DFT results

According to HSE, a 2D sheet of Bi2Te3 [R-3m] (2 monolayers) has a calculated smallest direct gap of 0.896 eV. Experiment gives bulk Bi2Te3 (R-3m) a smallest direct gap of 0.18 eV.

According to LDA, a 2D sheet of In2SeS [P63mc] (2 monolayers) has a calculated smallest direct gap of 1.076 eV.

According to AM05, a 2D sheet of 2H-WSSe (layer number N = 1) has a calculated smallest direct gap of 1.809 eV. As measured, WSSe (alloy, P63/mmc) has an optical gap of 1.77 eV (1 layer, micro-photoluminescence peak).

According to HSE06@PBE, the (0001) surface plane of low quartz (SiO2) (12.7 Å thick) has a calculated smallest direct gap of 5.786 eV. As measured, bulk SiO2 (P42/mnm) has an optical gap of 8.75 eV (single crystal, 290 K, optical absorption threshold).

At the r²SCAN level, AlGa2N3 [P-3m1] shows a calculated smallest direct gap of 2.981 eV. Experimentally, AlGa2N3 (alloy, P63mc) has a band gap of 4.09 eV (film, photoluminescence peak).

According to LDA (VWN), a 2D sheet of alpha-SnO [P4/nmm] (layer number N = 1) has a calculated smallest direct gap of 3.077 eV. When bulk SnO (P4/nmm) is measured, the smallest direct gap is 2.27 eV.

At the HSE06@PBE level, In2AlSb3 [P3m1] shows a calculated smallest direct gap of 0.786 eV.

At the HSE level, ScAlN2 (010) [Pna21] (3.4 Å thick) shows a calculated smallest direct gap of 3.026 eV.

At the HSE06@PBE level, SnS2 (001) [Fd-3m] (10.4 Å thick) shows a calculated smallest direct gap of 1.788 eV. When bulk SnS2 (CdI2 type, P-3m1) is measured, the smallest direct gap is 2.88 eV (single crystal, forbidden direct transitions, optical absorption).

According to HSE, B1 MgO (001) (12.6 Å thick) has a calculated smallest direct gap of 4.983 eV. Experiment gives bulk MgO (magnesia, Fm-3m) a band gap of 7.8 eV.

At the LDA level, Cd2ZnSSe2 [I-4m2] shows a calculated smallest direct gap of 0.560 eV.

At the HSE06@PBE level, Nb2O5 [Pmmn] shows a calculated smallest direct gap of 4.922 eV. Experimentally, Nb2O5 (orthorhombic, Pbam) has a band gap of 3.5 eV.

At the GGA-PBEsol level, SiGe (010) [Imm2] (5.9-Å-thick slab passivated with hydrogen) shows a calculated smallest direct gap of 1.316 eV.

At the rVV10 level, a 2D sheet of AlN [P-6m2] (4 monolayers) shows a calculated smallest direct gap of 2.921 eV. When AlN (F-43m) is measured, the smallest direct gap is 5.93 eV (film, spectroscopic ellipsometry).

According to GGA-PBE, wurtzite InSb (11-20) (7.0 Å thick) has a calculated smallest direct gap of 1.095 eV. Experiment gives bulk InSb (cubic, F-43m) a band gap of 0.18 eV (300 K).

According to GGA-PBEsol, a (11-20)-oriented slab of CsKBr2 (roughly 7 Å in thickness, outermost Cs sites occupied by Rb) has a calculated smallest direct gap of 3.909 eV.